DFT-LDA predicts that BaBi2O6 (P-31m) has a calculated minimum direct band gap of 1.592 eV. In experiments on it, the optical gap is 2.6 eV (diffuse reflectance).
DFT (PBEsol) predicts that hafnium zirconium oxide (HfZrO$_{4}$) (I4$_{1}$/amd, tetragonal) has a calculated minimum direct band gap of 3.478 eV.
HSE06+D3 predicts that La2SnBr2 (R-3m) (+2% biaxial strain in the (0001) plane) has a calculated minimum direct band gap of 1.002 eV, a strain energy E$_{s}$ of 5.920 meV atom⁻¹ and an avg. in-plane stress (+ = tension) of 1.319 GPa.
HSE06+D3(BJ) predicts that C12H4F4I2O2 (P-1) has a calculated minimum direct band gap of 2.149 eV.
hybrid DFT (HSE06) gives gallium aluminum arsenide (GaAlAs$_{2}$) (C2/m, monoclinic) (in the GaAlP$_{2}$ lattice) a calculated minimum direct band gap of 1.019 eV.
hybrid DFT (HSE06) predicts that Ga2B2N3P (R3m) has a calculated minimum direct band gap of 1.826 eV.
OFR2 gives titanium tin sulfide (TiSn$_{2}$S$_{6}$) (R$\bar{3}$, rhombohedral) a calculated minimum direct band gap of 0.565 eV.
hybrid DFT (HSE06) predicts that Pb6CdS7 (I4/mmm) has a calculated minimum direct band gap of 1.232 eV.
hybrid DFT (HSE06) gives ordered Ga0.25In0.25Al0.5N (C2/m) a calculated minimum direct band gap of 3.536 eV.
DFT (PBEsol) predicts that sodium ytterbium fluoride (NaYbF$_{3}$) (Pm$\bar{3}$m, cubic) (remark: 4f levels left out) has a calculated minimum direct band gap of 5.012 eV.
r2SCAN0 predicts that Al$_{2}$B$_{6}$N$_{5}$P$_{3}$ (P3m1, trigonal) has a calculated minimum direct band gap of 2.711 eV and a median optical transition energy E$_{med}$ of 9.377 eV.
DSH gives vacancy-ordered double perovskite Cs2PtCl6 (Fm-3m) a calculated minimum direct band gap of 5.140 eV. Measurements on Cs2PtCl6 (Fm-3m) find an optical gap of 2.16 eV (powder).
sX-LDA gives Cs3RbK2BiAs (P3m1) (remark: doubtful: the gap is so narrow that the bands may be crossed or inverted) a calculated minimum direct band gap of 0.243 eV.
hybrid DFT (HSE06) predicts that magnesium zinc indium selenide (MgZnIn$_{4}$Se$_{8}$) (R3m, rhombohedral) has a calculated minimum direct band gap of 0.768 eV.
HSE06+D3 gives C$_{7}$H$_{7}$ClO$_{4}$ (P$\bar{1}$, triclinic) a calculated minimum direct band gap of 3.940 eV.
DFT-LDA predicts that CI$_{4}$ (I$\bar{4}$2m, tetragonal) ([110] axis strained uniaxially by +1.6%) has a calculated minimum direct band gap of 0.496 eV.
DSH gives C$_{10}$Br$_{8}$ (P2$_{1}$/c, monoclinic) a calculated minimum direct band gap of 3.823 eV.
SOGGA gives gallium aluminum arsenide (Ga$_{4}$Al$_{3}$As$_{7}$) (R3, rhombohedral) a calculated minimum direct band gap of 1.149 eV.
GW (G0W0 from PBE) gives yttrium scandium indium nitride (YSc$_{2}$InN$_{4}$) (P2/m, monoclinic) a calculated minimum direct band gap of 1.528 eV.
DFT (PBEsol) gives barium strontium oxide (BaSr$_{5}$O$_{6}$) (C2/m, monoclinic) a calculated minimum direct band gap of 2.842 eV.
GW (G0W0 from r2SCAN) gives hafnium zirconium sulfide (HfZr$_{2}$S$_{6}$) (P$\bar{3}$1m, trigonal) (in the HfTi$_{2}$S$_{6}$ lattice) a calculated minimum direct band gap of 2.135 eV.
LAK predicts that MgHgGe2P4 (I-4) (-2.4% uniaxial strain along [001]) has a calculated minimum direct band gap of 1.673 eV.
revM06 gives Zn2STe (R3m) a calculated minimum direct band gap of 2.714 eV.
DFT (PBEsol) gives magnesium sulfide (MgS) (P6$_{3}$mc, hexagonal) a calculated minimum direct band gap of 3.325 eV.
DD-r2SCANH predicts that CaMgTi4O10 (Amm2) (+1% uniaxial strain along [001]) has a calculated minimum direct band gap of 6.169 eV.
hybrid DFT (HSE06) gives Cu$_{2}$CdTiSe$_{2}$Te$_{2}$ (Fmm2, orthorhombic) a calculated minimum direct band gap of 1.336 eV.
hybrid DFT (HSE06) gives Na2SrCaMg2Si2N6 (C2) a calculated minimum direct band gap of 3.887 eV.
OFR2 gives C$_{26}$H$_{16}$O$_{2}$ (P2$_{1}$/c, monoclinic) (+3% equibiaxial strain in (010)) a calculated minimum direct band gap of 1.919 eV.
PBEsol0 predicts that C$_{20}$H$_{12}$I$_{2}$N$_{4}$O$_{4}$ (Cc, monoclinic) has a calculated minimum direct band gap of 2.734 eV.
SCAN gives GaBN$_{2}$ (P$\bar{4}$m2, tetragonal) ([110] axis strained uniaxially by +1%) a calculated minimum direct band gap of 4.036 eV.
BLYP gives cesium rhodium fluoride (Cs$_{3}$RhF$_{6}$) (Fm$\bar{3}$m, cubic) a calculated minimum direct band gap of 2.328 eV.
r2SCAN+D3(BJ) gives C5H5BrClN (Pca21) (at 0.5 GPa) a calculated minimum direct band gap of 3.102 eV.